{"formula": "ordered Sc₀.₂₅Ga₀.₂₅Al₀.₅N", "sg": "Pmm2, orthorhombic", "xc": "PET-OMAD-S (machine-learned potential)", "lowest q = 0 optical phonon frequency ν_opt (minus sign if imaginary) [cm⁻¹]": 147.8}
{"formula": "Fe₂Ga₂Ge", "sg": "P3̄m1, trigonal", "xc": "DFT-r2SCAN", "remark": "not the ground state", "mass per unit volume [g/cc]": 7.235, "mean NN distance [Å]": 2.449, "lattice parameter a [Å]": 4.149, "c lattice constant [Å]": 4.985, "average nearest-neighbor distance at the 11-coordinate Fe site [Å]": 2.592}
{"formula": "PbZnSe₂", "sg": "R3m, rhombohedral", "xc": "rVV10", "calculated lowest direct bandgap [eV]": 0.870}
{"formula": "GaAl₂As₂Sb", "sg": "I4̄m2, tetragonal", "xc": "PET-OMat-S (machine-learned potential)", "lowest q = 0 optical phonon frequency ν_opt (minus sign if imaginary) [cm⁻¹]": 65.23, "isotropic average of the lattice thermal conductivity tensor at 300 K [W/mK]": 26.44, "κ_ph(300 K) perpendicular to the c axis [W/mK]": 29.18, "direction-averaged lattice contribution to the thermal conductivity at 300 K with every element isotopically pure [W/mK]": 26.82}
{"formula": "CsRbAuP", "sg": "Ama2, orthorhombic", "xc": "DFT-r2SCAN", "remark": "doubtful", "average high-frequency dielectric constant": 6.058, "mean long-wavelength refractive index": 2.461}
{"formula": "AlB₄N₅", "sg": "I4̄m2, tetragonal", "case": "biaxially strained by -1.5% in the (001) plane", "xc": "DFT-r2SCAN", "mean atomic volume [Å^3/atom]": 6.5}
{"formula": "InGaNBi", "sg": "P3m1", "xc": "AM05", "ΔH_f [eV per atom]": 0.12}
{"formula": "tetragonal palladium(II) oxide", "sg": "P4₂/mmc, tetragonal", "xc": "DFT-r2SCAN", "G_H [GPa]": 36.33, "VRH Young's modulus [GPa]": 102.1, "elastic stiffness coefficient c11 [GPa]": 246.9, "elastic stiffness coefficient c12 [GPa]": 99.19, "elastic stiffness coefficient c13 [GPa]": 162.9, "elastic stiffness coefficient c33 [GPa]": 352.9}
{"formula": "Ba₄PI₄Br", "sg": "C2/m, monoclinic", "case": "biaxially strained by -0.8% in the (100) plane", "xc": "DFT-PBEsol", "mean atomic volume [Å^3/atom]": 43.5}
{"formula": "Cd₄Hg₂STe₅", "sg": "P3m1, trigonal", "case": "biaxially strained by +2% in the (0001) plane", "xc": "TM", "elastic strain energy [meV/atom]": 4.648, "half-trace of the in-plane stress tensor (compression negative) [GPa]": 1.212}
{"formula": "tetragonal yttrium niobate", "case": "uniaxial strain ∥ [001]: +0.75%", "measured": "unstrained YNbO4 (C2/c): band gap 4.4 eV (transmittance)", "xc": "DFT-PBEsol", "calculated band gap E_g [eV]": 3.86}
{"formula": "Sr₂AlO₃H", "sg": "I4mm, tetragonal", "case": "biaxially strained by +1.5% in the (110) plane", "xc": "DFT-r2SCAN", "total (electronic + ionic) dielectric constant": 11.8}